First-principles data

We ran HSEsol on Hf(CN₂)₂ in Pbcn and found that its formation energy is -0.58 eV/atom.
We ran r²SCAN+rVV10 on orthorhombic Bi₂Se₃ in Pnma and found that its compression modulus is 31 GPa. In experiments on Bi2Se3 (R-3m), the bulk modulus is 32.9 GPa (powder, equation-of-state fit).
We ran r²SCAN+rVV10, harmonic on InSe3 in P1 (remark: relaxed again to a b axis 6% shorter than its try's) and found that its lowest zone-center optical phonon frequency from r2SCAN (imaginary modes shown as negative) is 36 cm^-1, its highest zone-centre mode frequency from r²SCAN, neglecting LO–TO splitting is 251 cm^-1, its lowest phonon frequency at cell-doubling wave vectors from r2SCAN (negative values denote imaginary modes) is 4 cm^-1, its softest unstable phonon frequency calculated with the r2SCAN functional (negative, or 0 if there is none) is 0 cm^-1, its highest lattice vibrational frequency from the r2SCAN meta-GGA is 251 cm^-1 and its mean vibrational frequency from the r²SCAN functional is 131 cm^-1.
We ran Meep, on r²SCAN+U with the gap of HSE06 on Mn₂CrSbO₆ in R3 and found that its WGP extinction ratio at 248 nm is 7.8 dB and its WGP transmittance at 248 nm is 74 %.
We ran PBE0 on the lutetium indium oxide LuInO₃ in P6₃cm and found that its theoretical electronic band gap is 4.09 eV.
When Ti₂GeO₆ in P4₂/mnm is calculated with HSE06, the theoretical electronic band gap is 2.97 eV.
We ran r²SCAN, Reuss's bound at 300 K on Cu₂AlBS₄ in I4̄ and found that its bulk modulus (Reuss bound) at room temperature calculated with r²SCAN is 98.5 GPa.
When KCuS in Pnma is calculated with r2SCAN, the maximum directional lattice thermal conductivity at room temperature from the Boltzmann transport equation with r2SCAN is 2.64 W/m·K.
We ran PBEsol on the strontium hafnium nitride SrHf₃N₄ in P6₃/mmc and found that its ρ is 11.23 g cm⁻³, its decomposition energy (negative if stable) is 7 meV per atom and its electronic density of states at the Fermi level N(EF) is 0.20 per eV per atom.
We ran r2SCAN on Sc₂OSe₂ in Pnma and found that its formation energy is -2.54 eV/atom.
We ran r2SCAN on ordered Mg₀.₅Zn₀.₅TiO₃ in R3 and found that its average volume per atom is 10.3 A^3/atom.
We ran r²SCAN+rVV10 on the Ba₅In₄Te₄S₇ (010) surface in Imm2 and found that its ionization potential is 5.80 eV.
We ran HSE06 with independent particles on the strontium hafnium oxide Sr₆HfO₈ in Fm3̄m and found that its Abbe value based on the HSE06 electronic structure is 40.9, its electronic dielectric constant ε∞ (HSE06, IPA) is 3.15 and its HSE06 absorption coefficient at 193 nm is 29.40 per μm.
When intermetallic MnRu₃ in P6₃/mmc is calculated with r2SCAN, the ρ is 11.04 g cm⁻³, the decomposition energy (negative if stable) is 34 meV per atom, the atomization energy per atom is 5.55 eV/atom and the electronic density of states at the Fermi level N(EF) is 0.70 per eV per atom.
When the intermetallic NbBe₂ (101̄0) surface in P6₃/mmc is calculated with r²SCAN+rVV10, the work function is 3.73 eV.
When NaGeN in P6₃mc is calculated with r²SCAN+rVV10, the formation energy is -0.27 eV/atom.